[PW91] ZnHgS₂ (Pmn2₁): average volume per atom = 24 Å³/atom
[PBE+D3(BJ)] VS₂, ultrathin sheet, parallel bilayer, S-on-V stacking: density of states within about 0.2 eV of the Fermi energy = 0.396 states/eV per atom, spin polarization near E_F = -27.38 %, highest spin magnetic moment among all atomic sites = 0.817 Bohr magnetons, bilayer binding energy = 0.560 J/m^2
[SCAN] ZrS2, sheet, two layers, parallel, S over Zr: calculated band gap = 1.3 eV
[MACE-MPA-0 (machine-learned potential)] AlInGa₂N₂As₂ (Pmm2), superlattice period 1 + 1 (remark: doubtful: it relaxed to a cell whose proportions differ from the given one's by over 8%): incompressibility = 81 GPa
[DFT-r2SCAN] CsCl-type CsBr (Pm-3m): unit-cell parameter a = 4.324 Å, density = 4.372 g/cc, average nearest-neighbor distance ⟨d_NN⟩ = 3.744 Å, mean Cs–neighbor distance (8 nearest neighbors) = 3.744 Å [observed: a = 4.287 Å (CsCl type, 288 K), density = 4.44 g/cm³ (CsCl type, 293 K)]
[DFT-PBE] cubic perovskite KSnI₃: E_form = -0.9 eV atom⁻¹
[MACE-MPA-0 (machine-learned potential)] NbW (P4/nmm), superlattice period 2 + 2: average volume per atom = 17 Å³/atom
[DFT-PBE] 2H-WSe₂: directionally averaged hole effective mass (harmonic mean) = 0.835 m_e [observed: WSe2 (2H (Bernal-stacked) bilayer, P63/mmc): hole mass = 0.38 m_e (few layers, 2 layers, scanning SET compressibility)]